Calculated properties

## Bi24PdAs7S48 [P1, #1]
r2SCAN+rVV10 results
volume: 25.6 Å³/atom

## AgAl2 [I4/mcm]
r2SCAN results
volume: 17.4 Å³/atom

## Li4Ge2O5 [Cm, #8], NSP calculation
HSE06 results
volume: 11.4 Å³/atom

## La2TaNb(PO4)4(SO4)2 [P1, #1]
HSEsol results
volume: 15.6 Å³/atom

## intermetallic ZrMn4Al8 [I4/mmm, #139]
r2SCAN results
volume: 14.9 Å³/atom

## Ba7Cu16CrO16 [I-42m]
r2SCANh results
volume: 15.8 Å³/atom

## lead nickel indium oxide PbNi2InO6 [R3, #146]
r2SCAN results
volume: 11.1 Å³/atom

## Cu2Sb [P4/nmm]
PBEsol results
volume: 15.8 Å³/atom
experiment: volume 16.28 Å³/atom (diffraction)